First-principles data

* U3Si (No. 140), +3.6% biaxial strain parallel to (100): PBEsol volume 19.3 Å³ per atom; vs expt.: unstrained U3Si (I4/mcm): volume = 19.77 Å³/atom (diffraction)
* Cd3HgS4 (Amm2), +1.5% biaxial strain in the (010) plane: AM05 volume 26.9 Å³ per atom
* Fe2Co7Pt3 (No. 8), -2% biaxial strain parallel to (001): PET-OMat-S (machine-learned potential) volume 12.0 Å³ per atom
* Bi3InS6 (No. 160), under 1.5 GPa: r2SCAN+D3(BJ) volume 24.2 Å³ per atom
* CdPb4Se5 (No. 139): PBEsol volume 27.3 Å³ per atom
* PtMoS4 (No. 12): r2SCAN+rVV10 volume 18.8 Å³ per atom
* TaSiC2 (No. 115): vdW-DF2 volume 13.2 Å³ per atom
* Au5Zn3 (No. 123), +1% biaxial strain parallel to (001): PBEsol volume 15.8 Å³ per atom
* PdPt5 (No. 12), under 7.5 GPa: SG4 volume 14.5 Å³ per atom
* La4PtCu2Pd (No. 25): r2SCAN volume 25.4 Å³ per atom
* KLaAs (No. 44): PET-OMat-S (machine-learned potential) volume 32.0 Å³ per atom
* CaWO4 (No. 88): PBEsol volume 12.8 Å³ per atom; vs expt.: volume = 13.03 Å³/atom (diffraction)
* VCu2Ge (No. 139), under uniaxial strain of -2% in the [110] direction: r2SCAN volume 12.8 Å³ per atom
* Rh3Co2 (R-3m): r2SCAN volume 12.8 Å³ per atom
* ordered Cd0.25Zn0.75Se (No. 121): PET-MAD-S 1.6 (machine-learned potential) volume 24.1 Å³ per atom
* Au3InSn3 (No. 148): r2SCAN volume 25.0 Å³ per atom
* ordered TiSi1.25Ge0.75 (No. 8): HSE06 volume 14.7 Å³ per atom
* Ca3Mo2O7 (No. 139): r2SCAN volume 12.6 Å³ per atom
* U3RuRh2Sn3 (No. 174), +0.5% biaxial strain parallel to (0001): r2SCAN volume 21.3 Å³ per atom
* V3Pb (No. 63): r2SCAN+rVV10 volume 15.8 Å³ per atom; vs expt.: V3Pb (Pm-3n): volume = 15.04 Å³/atom (diffraction)
* C8H20Cl4Se2Sn (P21/c), at 2 GPa: r2SCAN+D3(BJ)-ATM volume 10.5 Å³ per atom; vs expt.: C8H20Cl4Se2Sn (P21/c) at ambient pressure: volume = 11.92 Å³/atom (120 K, diffraction)
* SrCo3 (No. 166): HSE12s (remark: doubtful) volume 22.9 Å³ per atom
* SiH2ClI (No. 33): r2SCAN+rVV10 volume 23.5 Å³ per atom
* high-temperature cubic Ni3Sn: r2SCAN volume 12.6 Å³ per atom; vs expt.: volume = 13.37 Å³/atom (diffraction)